[rVV10] orthorhombic ZrNb2WSe8 (space group Pmm2): cell volume per atom = 23.3 Å³/atom
[r2SCAN] monoclinic CuCrTe2 (space group Cm) (remark: not the ground state): cell volume per atom = 23.8 Å³/atom
[PBEsol] tetragonal MoCuAl2 (space group P4/mmm): cell volume per atom = 13.8 Å³/atom
[Stillinger-Weber (force field)] rhombohedral ordered Cd0.8Zn0.2S (space group R3m): cell volume per atom = 23.7 Å³/atom
[rVV10] trigonal CuGa2S4 (space group P-3m1): cell volume per atom = 20.4 Å³/atom
[AM05] Ba2MnNbO6 (space group Fm-3m), no spin: cell volume per atom = 12.4 Å³/atom
[r2SCAN] hexagonal SrHOCl (space group P6_3mc), (11-20) biaxial strain, ε = +1.5%: cell volume per atom = 18.9 Å³/atom
[HSE06] tetragonal MnRh2Ga4 (space group P4/mmm): cell volume per atom = 15.2 Å³/atom
[r2SCAN] orthorhombic Lu3Pb7 (space group Cmmm): cell volume per atom = 27.6 Å³/atom
[PBEsol] trigonal Sc3PtZn2 (space group P-3m1): cell volume per atom = 17.6 Å³/atom
[HISS] monoclinic K3Rb3H4Cl2 (space group C2): cell volume per atom = 28.3 Å³/atom
[r2SCAN] monoclinic ordered Sc0.5Al0.5N (space group C2/m): cell volume per atom = 10.0 Å³/atom
[r²SCAN+D3(BJ)] monoclinic Sn2PtS4Se2 (space group C2/m): cell volume per atom = 22.8 Å³/atom
[WC] orthorhombic BaCaZr2O6 (space group Amm2): cell volume per atom = 14.4 Å³/atom
[PET-MAD-S 1.6+D3(BJ) (machine-learned potential)] monoclinic In4GaAlAs6 (space group Cm), (001) biaxial strain, ε = -0.8%: cell volume per atom = 25.8 Å³/atom
[LDA] cubic Ba6SnO8 (space group Fm-3m): cell volume per atom = 20.0 Å³/atom
[SevenNet-0+D3(BJ) (machine-learned potential)] orthorhombic CI4 (space group Cmc2_1): cell volume per atom = 34.1 Å³/atom
[rSCAN] tetragonal CuGaSe2 (space group P4_2/m): cell volume per atom = 27.6 Å³/atom; vs experiment: CuGaSe2 (I-42d): volume = 21.76 Å³/atom (293 K, diffraction)
[LDA] tetragonal CS2 (space group P4_2/mnm), (001) biaxial strain, ε = +0.75%: cell volume per atom = 22.9 Å³/atom
[rev-vdW-DF2] monoclinic SbTeSe4 (space group C2/m), C2/m ordered phase: cell volume per atom = 26.8 Å³/atom
[PET-OMat-S (machine-learned potential)] orthorhombic PdSe2 (space group Pnnm): cell volume per atom = 21.1 Å³/atom; vs experiment: PdSe2 (Pbca): volume = 21.20 Å³/atom (diffraction)
[PBEsol] Ta7Cu6 (space group R-3m), +1.5% biaxial strain in the (0001) plane: cell volume per atom = 15.0 Å³/atom
[PBEsol] Hg2Be2SeTe3 (space group P3m1): cell volume per atom = 26.7 Å³/atom
[rVV10] monoclinic C6H4N2O4 (space group P2_1/c), under 3 GPa: cell volume per atom = 9.0 Å³/atom; vs experiment: C6H4N2O4 (P21/c) at ambient pressure: volume = 10.42 Å³/atom (diffraction)